DFT results

We ran r²SCAN on GaTc3Tb2 (space group R-3m, rhombohedral) and found that its G-modulus is 50 GPa and its modulus of elasticity in tension is 135 GPa. When Ta2PdB (space group Cmcm) is calculated with GGA-PBEsol, the G-modulus is 120 GPa and the modulus of elasticity in tension is 311 GPa. We ran r2SCAN+D4 on NbTeSeI2 (space group P-1) and found that its G-modulus is 11 GPa and its modulus of elasticity in tension is 28 GPa. We ran r²SCAN on Zr3WN6 (space group Ia-3) and found that its G-modulus is 121 GPa and its modulus of elasticity in tension is 309 GPa. We ran r2SCAN+rVV10 on SnMg2Se2I2 (space group R-3m, rhombohedral) and found that its G-modulus is 16 GPa and its modulus of elasticity in tension is 40 GPa. When ordered Mn3Fe2Ge2.5Si0.5 (space group Cm, monoclinic) is calculated with r²SCAN, the G-modulus is 69 GPa and the modulus of elasticity in tension is 167 GPa. When Mg45ScY12 (space group R3m, rhombohedral) is calculated with r²SCAN, the G-modulus is 23 GPa and the modulus of elasticity in tension is 59 GPa. We ran GGA-PBEsol on omega-Ti and found that its G-modulus is 63 GPa and its modulus of elasticity in tension is 161 GPa. Measurements on it find a shear modulus of 60 GPa (polycrystal, resonant ultrasound) and a Young's modulus of 152 GPa (polycrystal, resonant ultrasound). When Al4W24BaB24As2 (space group P-42m, tetragonal) is calculated with r²SCAN, the G-modulus is 119 GPa and the modulus of elasticity in tension is 298 GPa. We ran r²SCAN on Al4TiSc (space group F-43m, cubic) and found that its G-modulus is 87 GPa and its modulus of elasticity in tension is 204 GPa. We ran r²SCAN on Na3GaO3 (space group P21/c) and found that its G-modulus is 25 GPa and its modulus of elasticity in tension is 65 GPa. We ran GGA-PBEsol on IrBaTe2 (space group P4/nmm, tetragonal) and found that its G-modulus is 17 GPa and its modulus of elasticity in tension is 46 GPa. When MnMo2C2 (space group Cmcm, orthorhombic) is calculated with r²SCAN, the G-modulus is 129 GPa and the modulus of elasticity in tension is 334 GPa. We ran r2SCAN+rVV10 on LaSb3Se6 (space group P21/m) and found that its G-modulus is 13 GPa and its modulus of elasticity in tension is 34 GPa. We ran r²SCAN on InSi2N3 (space group Cmc2_1, orthorhombic) and found that its G-modulus is 114 GPa and its modulus of elasticity in tension is 287 GPa. When LaSiC6 (space group P6/mmm) is calculated with r2SCAN+D4, the G-modulus is 76 GPa and the modulus of elasticity in tension is 191 GPa. We ran r²SCAN on GaO (space group Aea2, orthorhombic) and found that its G-modulus is 49 GPa and its modulus of elasticity in tension is 126 GPa. When SrBa2K6Te6 (space group R-3, rhombohedral) is calculated with r2SCAN+rVV10, the G-modulus is 9 GPa and the modulus of elasticity in tension is 25 GPa. When double perovskite NbLuBa2O6 is calculated with r²SCAN, the G-modulus is 94 GPa and the modulus of elasticity in tension is 234 GPa. When Ni9Si2As (space group Cmmm, orthorhombic) is calculated with r²SCAN, the G-modulus is 106 GPa and the modulus of elasticity in tension is 276 GPa. When TaHf2N2 (space group P4/nmm, tetragonal) is calculated with r²SCAN, the G-modulus is 139 GPa and the modulus of elasticity in tension is 353 GPa. When Ni2Cu2Zn3Sn (space group Pn-3m) is calculated with r²SCAN, the G-modulus is 41 GPa and the modulus of elasticity in tension is 112 GPa. When kyawthuite (BiSbO4) is calculated with r2SCAN+rVV10, the G-modulus is 70 GPa and the modulus of elasticity in tension is 173 GPa. When D022 Al3Ti is calculated with r²SCAN, the G-modulus is 97 GPa and the modulus of elasticity in tension is 228 GPa. Experimentally, it has a shear modulus of 93 GPa (tI8, polycrystal, average of single-crystal constants) and a Young's modulus of 215 GPa.